Computed values

1. S$_5$SeSn$_3$ (space group No. 157), -0.75% equibiaxial strain in (0001): PET-OMAD-S+D3(BJ) (machine-learned potential) lowest optical phonon at the zone centre (negative if imaginary) 59.86 cm⁻¹
2. ottemannite (ditin trisulfide) (space group No. 62), +1% [010] uniaxial strain: PBEsol0 computed smallest direct gap 1.994 eV, energy relative to the unstrained cell 0.561 meV/atom, uniaxial stress, positive in tension 0.770 GPa
3. Al$_2$Na$_2$PoTe$_3$ (space group No. 42): r2SCAN electron effective mass 0.30 m_e
4. As$_2$BaMg (space group No. 187): PET-OMAD-S (machine-learned potential) formation energy -0.71 eV/atom
5. B31 nickel monosilicide, +2.25% [010] uniaxial strain: MACE-MPA-0 (machine-learned potential) volume 12.1 Å³/atom [experiment: unstrained NiSi (Pnma): volume = 12.09 Å³/atom (diffraction)]
6. WTi3N4 (space group Pmm2): r2SCAN volume 9.8 Å³/atom
7. HgPb$_2$S$_4$Zn (space group No. 111): rSCAN computed smallest direct gap 1.412 eV
8. Ag$_2$In$_2$Se$_3$Te (space group No. 5): r2SCAN volume 29.5 Å³/atom
9. AlPtS$_2$ (space group No. 166): PET-OMAD-S (machine-learned potential) bulk modulus 94 GPa
10. ordered In0.5Al0.25Ga0.25S (space group Cm, monoclinic), +1% equibiaxial strain in (010): HSE06 computed smallest direct gap 2.183 eV
11. FeOSe$_2$Y (space group No. 12): PBEsol mean distance from Fe to its 2 nearest neighbours 2.149 Å
12. Cu$_2$Pt$_3$ (space group No. 164): SevenNet-l3i5 (machine-learned potential) formation energy -0.13 eV/atom
13. PNO2F6 (space group C2/m), at 1 GPa: HSE06+D3 (remark: without LO-TO splitting) highest zone-center phonon 2596 cm-1
14. Ca$_3$PbS$_6$Sn$_2$ (space group No. 12): evGW0@r2SCAN (remark: doubtful: the gap is so narrow that the bands may be crossed or inverted) computed smallest direct gap 0.139 eV
15. IrPtScSn (space group No. 119): r2SCAN density 13.53 g/cm³, mean distance to the nearest neighbour 2.846 Å, lattice constant a 4.189 Å, lattice constant c 7.705 Å, mean distance from the Ir site to its 12 nearest neighbours 2.885 Å
16. Ti10CdIn (space group C2/m), -3% uniaxial strain along [100]: PBEsol volume 17.1 Å³/atom
17. SnY2C (space group R-3m): PBEsol elastic constant C13 41.71 GPa, elastic constant C33 162.2 GPa, elastic constant C44 46.98 GPa, Poisson's ratio (Hill average) 0.244, longitudinal speed of sound in a polycrystal 5.070 km/s, transverse speed of sound in a polycrystal 2.950 km/s
18. tetragonal silicon(IV) sulfide, +1.5% [110] uniaxial strain: HSE12s computed smallest direct gap 4.455 eV
19. CdI2-type palladium ditelluride: r2SCAN+rVV10 density of states within about 0.2 eV of the Fermi level 0.456 states/eV per atom, mean Fermi velocity 7.103 10⁵ m/s
20. AlMg$_3$Sc$_4$ (space group No. 123): r2SCAN density of states within about 0.2 eV of the Fermi level 0.869 states/eV per atom
21. IrSc$_2$ (space group No. 139): LDA density of states within about 0.2 eV of the Fermi level 1.065 states/eV per atom, mean Fermi velocity 2.909 10⁵ m/s
22. CoITe (space group No. 59), +1.6% [100] uniaxial strain: r2SCAN+rVV10 volume 26.4 Å³/atom
23. Br$_6$Cu$_2$Mo (space group No. 148), -1.2% equibiaxial strain in (0001): rVV10 magnetic moment 0.22 μB/atom
24. Ag$_2$ScY (space group No. 225): PBEsol computed band gap 0.00 eV
25. GeTiO4 (space group Cc), -2% biaxial strain in the (100) plane: GW (G₀W₀@r2SCAN) (remark: doubtful: the step to a band edge, which was taken from another method's bands, may not hold here) computed band gap 7.04 eV
26. Lu$_6$O$_{12}$W (space group No. 148): BEEF-vdW computed band gap 2.87 eV
27. HfN$_4$NbTi$_2$ (space group No. 139): HSE06 computed band gap 0.00 eV
28. HfO$_6$SnZn$_2$ (space group No. 146): PBEsol volume 11.4 Å³/atom
29. AgAlS$_4$Zn$_2$ (space group No. 121): MGGAC (remark: doubtful) hole mass (harmonic mean over directions) 0.973 m_e
30. O$_6$RuSr$_2$Ti (space group No. 225): HSE06 (remark: doubtful: the run may have ended in a false, metastable or unconverged electronic or spin state) density of states within about 0.4 eV of the Fermi level 0.170 states/eV per atom, spin polarisation near the Fermi level -100 %
31. Nb$_3$V (space group No. 225): OFR2 density of states within about 0.2 eV of the Fermi level 1.554 states/eV per atom, mean Fermi velocity 4.442 10⁵ m/s
32. aluminium diboride (space group No. 191), uniaxial ε_[0001] = +1%, ε$_⊥$ = 0: r2SCAN lowest optical phonon at the zone centre (negative if imaginary) 291.4 cm⁻¹